DFT (r2SCAN) run on CSi3 in P3m1, trigonal finished: length of lattice vector a = 3.415 Å, c = 11.69 Å, calculated density = 2.709 g/cc, average nearest-neighbor distance = 2.024 Å, d_min(Si–first shell) = 1.905 Å, longest Si–X distance (X = first-shell neighbor) = 2.347 Å
DFT-PBE run on antiperovskite Gd3AlC finished: length of lattice vector a = 4.938 Å, calculated density = 7.044 g/cc, average nearest-neighbor distance = 2.674 Å, d_min(C–first shell) = 2.469 Å, longest C–X distance (X = first-shell neighbor) = 2.469 Å
DFT-PBEsol run on SrAl2ZrO6 in R32 finished: length of lattice vector a = 5.261 Å, c = 12.75 Å, calculated density = 5.360 g/cc, average nearest-neighbor distance = 1.956 Å
DFT-PBE run on Ta5N6 in P63/mcm, +1% uniaxial strain along [11-20] finished: length of lattice vector a = 5.221 Å, c = 10.43 Å, calculated density = 13.26 g/cc, average nearest-neighbor distance = 2.154 Å, d_min(N–first shell) = 2.138 Å, longest N–X distance (X = first-shell neighbor) = 2.213 Å; vs lab value: unstrained Ta5N6 (P63/mcm): a = 5.176, c = 10.353 Å (diffraction)
DFT (r2SCAN) run on ordered Hf0.75Ti0.25O2 in P2/m, monoclinic, at 1.5 GPa finished: length of lattice vector a = 4.743 Å, cell length b = 3.153 Å, c = 9.494 Å, calculated density = 8.320 g/cc, average nearest-neighbor distance = 2.025 Å, d_min(Hf–first shell) = 2.060 Å
PBE+U run on potassium chromium gallium oxide K2Cr2Ga2O7 in P-3m1, trigonal finished: length of lattice vector a = 5.958 Å, c = 9.000 Å
DFT-PBEsol run on zirconium niobium nitride Zr4Nb3N7 in C2/m, monoclinic finished: length of lattice vector a = 13.84 Å, cell length b = 3.151 Å, c = 7.819 Å, calculated density = 7.809 g/cc, average nearest-neighbor distance = 2.200 Å, interaxial angle β in the conventional cell = 112.3 °
DFT-PBEsol run on LiC6 in P6/mmm, +3% biaxial strain in the (0001) plane finished: length of lattice vector a = 4.439 Å, c = 3.649 Å, calculated density = 2.107 g/cc, average nearest-neighbor distance = 1.601 Å, d_min(Li–first shell) = 2.350 Å, longest Li–X distance (X = first-shell neighbor) = 2.350 Å; vs lab value: unstrained LiC6 (P6/mmm): a = 4.32, c = 3.7 Å (in situ neutron powder diffraction)